{"compound": "IrO2 (iridium(IV) oxide)", "system": "two-dimensional crystal", "method": "LDA", "theoretical energy separation between the highest filled and lowest empty states [eV]": 0.000}
{"compound": "orthorhombic ordered Si0.5Ge0.25Sn0.25", "space_group": "#25", "system": "vanadium on the Si site (next to 2 Si and 2 Sn), -2.4% biaxial strain in the (001) plane ({001} in the parent tetragonal cell), 1/16 doping", "method": "PBEsol", "remark": "doubtful: the moment doesn't fit the electron count, so bands are partly filled on this k-mesh", "theoretical energy separation between the highest filled and lowest empty states [eV]": 0.000}
{"compound": "tetragonal KCdSb", "space_group": "#129", "system": "In on the Cd site, 1 of 8 replaced", "method": "PBEsol", "theoretical energy separation between the highest filled and lowest empty states [eV]": 0.000}
{"compound": "rhombohedral ordered SnS1.5Te0.5", "space_group": "#166", "system": "neutral H interstitial, 24-atom host supercell", "method": "AM05", "theoretical energy separation between the highest filled and lowest empty states [eV]": 0.000}
{"compound": "monoclinic Hg2ZnTe3", "space_group": "#8", "system": "Cd on the Zn site, 1 of 5 replaced", "method": "PBEsol+D3(BJ)", "theoretical energy separation between the highest filled and lowest empty states [eV]": 0.000}
{"compound": "SiGe", "space_group": "R3m", "system": "neutral Ge vacancy (next to 4 Si), 32-atom cell", "method": "PBE", "theoretical energy separation between the highest filled and lowest empty states [eV]": 0.000}
{"compound": "trigonal MoCrS2Se2", "space_group": "#156", "system": "P on the S site (next to 3 Mo), x_P = 12.5%", "method": "rev-vdW-DF2", "theoretical energy separation between the highest filled and lowest empty states [eV]": 0.000}
{"compound": "β-trigermanium tetranitride", "space_group": "#176", "system": "C on the N site (site 2 of 2), 1 of 16 replaced", "method": "mBJ", "theoretical energy separation between the highest filled and lowest empty states [eV]": 2.634}
{"compound": "trigonal Sn3S5Se", "space_group": "#156", "system": "Sb on the S site (site 3 of 5), x_Sb = 20%", "method": "LDA", "theoretical energy separation between the highest filled and lowest empty states [eV]": 0.000}
{"compound": "cubic K2S (dipotassium monosulfide)", "space_group": "#225", "system": "As on the S site, 1 of 8 replaced", "method": "PBE0", "theoretical energy separation between the highest filled and lowest empty states [eV]": 1.955, "cell spin magnetic moment [μ_B]": 1, "largest atomic spin magnetic moment [μ_B]": 0.336}
{"compound": "NaFeF3", "space_group": "Cmcm", "method": "HSE06", "theoretical energy separation between the highest filled and lowest empty states [eV]": 3.404, "largest atomic spin magnetic moment [μ_B]": 3.505, "measured": "NaFeF3 (Pnma): ordered moment = 4.246 μB (for Fe, 2 K, neutron powder diffraction)"}
{"compound": "corundum-type diindium trioxide", "system": "Zn on the In site, 1 of 12 replaced", "method": "PBEsol0", "theoretical energy separation between the highest filled and lowest empty states [eV]": 0.000, "cell spin magnetic moment [μ_B]": 1, "largest atomic spin magnetic moment [μ_B]": 0.168}
{"compound": "cubic AlB3P4", "space_group": "#215", "system": "neutral interstitial P, 32-atom host supercell", "method": "PBE+D3(BJ)", "theoretical energy separation between the highest filled and lowest empty states [eV]": 0.044}
{"compound": "trigonal WMoSTe3", "space_group": "#156", "system": "I on the Te site (site 3 of 3), x_I = 16.7%", "method": "rev-vdW-DF2", "theoretical energy separation between the highest filled and lowest empty states [eV]": 0.000}
{"compound": "rhombohedral HgZnSTe", "space_group": "#160", "method": "PBE", "theoretical energy separation between the highest filled and lowest empty states [eV]": 0.000}
{"compound": "orthorhombic ordered Ge0.7Si0.3", "space_group": "#44", "system": "neutral Ge vacancy (site 4 of 4), 30-atom host supercell", "method": "GFN1-xTB (tight binding)", "theoretical energy separation between the highest filled and lowest empty states [eV]": 0.000}